Computed values

P2OS2 (Cmc2_1), keeping the As2OS2 lattice / r2SCAN+D3(BJ) (remark: without LO-TO splitting) / top optical phonon: 1161 cm-1
Co-Ni-Ga compound CoNi2Ga (P4/mmm), uniaxial strain ε = -2% along [001] / r2SCAN (remark: without LO-TO splitting) / top optical phonon: 282 cm-1
Y2AuZnSi2 (P-6m2) / r2SCAN (remark: without LO-TO splitting) / top optical phonon: 351 cm-1
V-Pt compound V7Pt (I4/mmm) / PBEsol (remark: without LO-TO splitting) / top optical phonon: 320 cm-1
indium vanadium oxide (InVO4) (I4_1/a) / r2SCAN+D3(BJ) (remark: without LO-TO splitting) / top optical phonon: 838 cm-1; vs lab value: InVO4 (Cmcm): highest zone-centre phonon 918 cm⁻¹ (Raman)
Ru-Ni-Cu compound Ru2NiCu (R-3m) / r2SCAN (remark: without LO-TO splitting) / top optical phonon: 260 cm-1
ordered Mg0.25Zn0.75F2 (Immm) / PBEsol (remark: without LO-TO splitting) / top optical phonon: 505 cm-1
Ti-Zr-Zn compound Ti2ZrZn (P4mm) / PBEsol (remark: without LO-TO splitting) / top optical phonon: 263 cm-1
La-Pt-Cu compound LaPtCu4 (P-6m2) / PET-OMAD-S (machine-learned potential) (remark: without LO-TO splitting) / top optical phonon: 231 cm-1
lithium zinc tin telluride (Li2ZnSnTe4) (I-42m) / PBEsol (remark: without LO-TO splitting) / top optical phonon: 339 cm-1
Li4CaBi2 (R-3m) / PBEsol (remark: without LO-TO splitting) / top optical phonon: 380 cm-1
MoSTe (Cm), uniaxial strain ε = +3% along [010] / r2SCAN+D3(BJ) (remark: without LO-TO splitting) / top optical phonon: 409 cm-1